First-principles data

- monoclinic AlCaLiN2 [P21/c]: HSE calculated widest band gap in the vicinity of the Fermi level 4.024 eV, calculated E_LUMO − E_HOMO 4.024 eV
- CdZn7O8 [P3m1], neutral O interstitial, 48-atom cell: r²SCAN calculated widest band gap in the vicinity of the Fermi level 0.757 eV, calculated E_LUMO − E_HOMO 0.757 eV
- hexagonal ordered Mg0.5Hg0.5I [P63/mmc], neutral missing I atom (VI), 32-atom cell: DSH (remark: doubtful: the run may have ended in a false, metastable or unconverged electronic or spin state) calculated widest band gap in the vicinity of the Fermi level 1.527 eV, calculated E_LUMO − E_HOMO 0.000 eV, total spin moment per cell 0.500 μ_B, maximum local spin moment 0.019 μ_B
- chalcopyrite AgGaS2 [I-42d], Ta substituting for Ga, 1 in 10: r2SCAN-L calculated widest band gap in the vicinity of the Fermi level 1.455 eV, calculated E_LUMO − E_HOMO 0.000 eV [observed: undoped AgGaS2 (I-42d): band gap 2.76 eV (298 K)]
- monoclinic ordered Mg0.5Hg0.5Se [P21/m]: DD-r2SCANH calculated widest band gap in the vicinity of the Fermi level 1.495 eV, calculated E_LUMO − E_HOMO 1.495 eV
- double perovskite strontium aluminum niobate, Ru at the Al position (RuAl), 1 in 4: HSE (remark: doubtful) calculated widest band gap in the vicinity of the Fermi level 1.220 eV
- trigonal Al6P5Sb [P3m1], Zn at the Al position (ZnAl) (site 5 of 6), 5.56% Zn: HSE (remark: doubtful: the k-mesh, or the interpolation on it, may be too coarse) calculated widest band gap in the vicinity of the Fermi level 0.785 eV
- orthorhombic yttrium orthoscandate (YScO3) [Pnma], Lu at the Sc position (LuSc), 1 in 8: DD-RSH-CAM calculated widest band gap in the vicinity of the Fermi level 7.793 eV, calculated E_LUMO − E_HOMO 7.793 eV [observed: YScO3 (amorphous): band gap 6.0 eV (film)]
- LiNbO3-type ZnSnO3 [R3c], Sc substituting for Sn, 1 in 8: HSE (remark: doubtful: the k-mesh, or the interpolation on it, may be too coarse) calculated widest band gap in the vicinity of the Fermi level 3.312 eV [observed: undoped ZnSnO3 (R3c): band gap 3.4 eV]
- rhombohedral ordered CdSn0.5Si0.5O3 [R3], Al at the Sn position (AlSn), 1 in 4: GGA-PBEsol calculated widest band gap in the vicinity of the Fermi level 1.780 eV, calculated E_LUMO − E_HOMO 0.000 eV
- monoclinic Li5NbO5 [C2/c]: HSE calculated widest band gap in the vicinity of the Fermi level 5.593 eV, calculated E_LUMO − E_HOMO 5.593 eV
- orthorhombic cesium fluoroborate (CsBF4) [Pnma]: B3PW91 calculated widest band gap in the vicinity of the Fermi level 10.49 eV, calculated E_LUMO − E_HOMO 10.49 eV
- monoclinic C3GaNSi3 [Pm], P at the C position (PC) (site 2 of 3), 1 in 12: r²SCAN calculated widest band gap in the vicinity of the Fermi level 2.761 eV, calculated E_LUMO − E_HOMO 0.000 eV
- monoclinic Cd5S2Se4Zn [Cm], neutral missing S atom (VS) (site 1 of 2), 36-atom cell: revM06 calculated widest band gap in the vicinity of the Fermi level 3.895 eV, calculated E_LUMO − E_HOMO 3.895 eV
- trigonal Hf2SSe5Sn [P3m1], Zr at the Sn position (ZrSn), 1 in 4: HSE06+D3(BJ) calculated widest band gap in the vicinity of the Fermi level 0.658 eV, calculated E_LUMO − E_HOMO 0.658 eV
- monoclinic BrHIK [Pm], neutral K self-interstitial (K_i), 48-atom cell: DSH calculated widest band gap in the vicinity of the Fermi level 5.196 eV, maximum local spin moment 0.020 μ_B
- orthorhombic ordered In0.2Ga0.8N [Imm2]: HSE calculated widest band gap in the vicinity of the Fermi level 2.182 eV, calculated E_LUMO − E_HOMO 2.182 eV [observed: In0.2Ga0.8N (alloy, P63mc): band gap 2.58 eV (film, 51 nm, band-edge photoluminescence peak)]
- trigonal Mg3Nb6O11 [P-3m1], Se at the Mg position (SeMg) (6-fold site), 1 in 6: vdW-DF2 (remark: doubtful: the cell isn't fully relaxed) calculated widest band gap in the vicinity of the Fermi level 0.466 eV, calculated E_LUMO − E_HOMO 0.000 eV
- Sn2OF5 [C2/m], Ge substituting for Sn (site 1 of 3), 25% Ge: DFT-LDA calculated widest band gap in the vicinity of the Fermi level 2.219 eV, calculated E_LUMO − E_HOMO 2.219 eV
- Mg2CdZnO4 [P4/mmm], neutral O vacancy (next to 4 Cd and 2 Zn), 32-atom cell: PBE0 calculated widest band gap in the vicinity of the Fermi level 1.892 eV, calculated E_LUMO − E_HOMO 1.892 eV
- orthorhombic As5Ga6P [Pmm2]: RS-DDH calculated widest band gap in the vicinity of the Fermi level 1.335 eV, calculated E_LUMO − E_HOMO 1.335 eV
- triclinic Al5As4InP2 [P1]: DD-RSH-CAM calculated widest band gap in the vicinity of the Fermi level 2.415 eV, calculated E_LUMO − E_HOMO 2.415 eV
- tetragonal CuN2P [I-42d], Se at the N position (SeN), 1 in 20: DD-r2SCANH calculated widest band gap in the vicinity of the Fermi level 1.569 eV, calculated E_LUMO − E_HOMO 1.569 eV, total spin moment per cell 1 μ_B, maximum local spin moment 0.214 μ_B
- monoclinic ordered Sn0.125Ge0.625Si0.25 [Pm], neutral Si-on-Sn antisite defect (SiSn), 32-atom cell: HSE calculated widest band gap in the vicinity of the Fermi level 0.406 eV, calculated E_LUMO − E_HOMO 0.406 eV
- monoclinic AgScSrTe3 [P21/m], Cu at the Ag position (CuAg), 1 in 4: HSE calculated widest band gap in the vicinity of the Fermi level 1.043 eV, calculated E_LUMO − E_HOMO 1.043 eV
- trigonal ordered ZnS0.125Se0.875 [P3m1], neutral missing Zn atom (VZn) (site 8 of 8), 48-atom cell: MS0 calculated widest band gap in the vicinity of the Fermi level 1.763 eV, calculated E_LUMO − E_HOMO 0.000 eV
- Al3P2As [P-4m2]: DD-r2SCANH calculated widest band gap in the vicinity of the Fermi level 2.425 eV, calculated E_LUMO − E_HOMO 2.425 eV
- orthorhombic Gd3InO6 [Cmc21]: HSE calculated widest band gap in the vicinity of the Fermi level 3.844 eV, calculated E_LUMO − E_HOMO 3.844 eV, maximum local spin moment 6.937 μ_B
- benitoite-type BaO9Si4, Be at the Si position (BeSi) (4-fold site), 1 in 8: HISS calculated widest band gap in the vicinity of the Fermi level 3.162 eV, calculated E_LUMO − E_HOMO 2.970 eV, total spin moment per cell 2 μ_B, maximum local spin moment 0.748 μ_B
- trigonal ordered Si0.5Ge0.25Sn0.25 [P3m1]: HSE calculated widest band gap in the vicinity of the Fermi level 0.418 eV, calculated E_LUMO − E_HOMO 0.418 eV
- stannite Cu2HgSiTe4, Zn at the Hg position (ZnHg), 1 in 5: r²SCAN calculated widest band gap in the vicinity of the Fermi level 0.353 eV, calculated E_LUMO − E_HOMO 0.353 eV
- orthorhombic AgHfInS4 [Imma], neutral Ag-on-Hf antisite defect (AgHf), 56-atom cell: HSE calculated widest band gap in the vicinity of the Fermi level 0.996 eV, calculated E_LUMO − E_HOMO 0.428 eV, total spin moment per cell 1 μ_B, maximum local spin moment 0.214 μ_B